Calculations on the (113) surface of HfTa3Ga2 (Fmm2) with r2SCAN yield a γ_surf of 2.49 J/m2.
With HSE06, we obtain for a neutral O vacancy in Ag2ZrTeO6 (R3) (O-rich) a formation enthalpy of 2.50 eV.
With r2SCAN, we obtain for Sr8Pd23MoO32 (I-4m2) a D_calc of 7.77 g/cm^3, an energy above the convex hull of competing phases of 76 meV/atom, a cohesive energy E_c of 4.54 eV per atom and a density of states at the Fermi level of 0.12 per eV per atom.
Calculations on a Ge2Hf2Nb(310) slab (#127) with r2SCAN+rVV10 yield a vacuum work function of 4.23 eV.
When CoSn (P6/mmm) is measured, the formation enthalpy is -7 kcal/mol (298 K). With r2SCAN, we obtain for CoSn (#194) a formation energy per atom of 0.09 eV per atom.
Calculations on B4La2O9 (#2) with r2SCAN yield a shear modulus of 75 GPa and a modulus of elasticity of 192 GPa.
With r2SCAN, we obtain for LaNb2O6 (#12) a cell volume per atom of 14.2 Å^3/atom.
As measured, W2B (I4/mcm) has a volume of 12.26 Å³/atom (diffraction). With PBEsol, we obtain for W2B (I4/mcm) a cell volume per atom of 12.1 Å^3/atom.
With G0W0 from r2SCAN, we obtain for calcium ferrite-type CaAl2O4 (Pnma) a computed G₀W₀ quasiparticle band gap of 8.39 eV.
With r2SCAN, we obtain for MgN2Ti (#194) a D_calc of 4.25 g/cm^3 and a cohesive energy E_c of 5.36 eV per atom.
Calculations on Fe5Co6Ge (Immm) with r2SCAN yield a magnetic moment per atom of 2.12 μB/atom.
With a search for hops corrected in HSE06 (with a learned potential, which alone relaxed some or all structures), we obtain for ZrSnO3 (R-3) a HSE06-calculated migration energy E_m of Cu_i along the easiest route of 0.931 eV.
Calculations on an ordered CdTe0.75Se0.25(010) slab (#25) with HSE06, as a correction to r2SCAN+rVV10 yield an E_vac − E_VBM (HSE06) of 5.69 eV and an EA (HSE06, most stable surface) of 4.21 eV.
With r2SCAN, initial state alone, we obtain for NZr2 (#136) (element: Zr) a mean initial-state E_B(Zr 3d5/2) of 178.65 eV and a range of initial-state Zr 3d5/2 binding energies across sites of 0.00 eV.
Calculations on an O4Ti2V(010) slab (#15) (on: cation) with r2SCAN+U (remark: with the H2O split) yield an energy of adsorption of H2O at a metal or metalloid ion site of -1.89 eV and an adsorption energy difference (CO minus H2O) at a metal or metalloid cation site of 0.17 eV.
With r2SCAN, we obtain for Fe2GaNi5 (#69) a maximum local magnetic moment of 3.03 μB, a magnetization of 1.09 T, a magnitude of the spin polarization at the Fermi level of 46 % and a lowest energy among non-FM spin configurations, referenced to FM of 21 meV per magnetic atom.